| Formula | Symmetry | System | Theory | Electron band mass [m_e] | experimental value |
|---|---|---|---|---|---|
| wurtzite InP | #186 | - | GLLB-SC | 0.09 | InP (P63mc): electron mass 0.078 m_e (nanostructure, along c, magneto-photoluminescence up to 29 T) |
| CdCl2-type CdBr2 | R-3m | +4.5% uniaxial strain along [11-20] | DFT-LDA | 0.23 | - |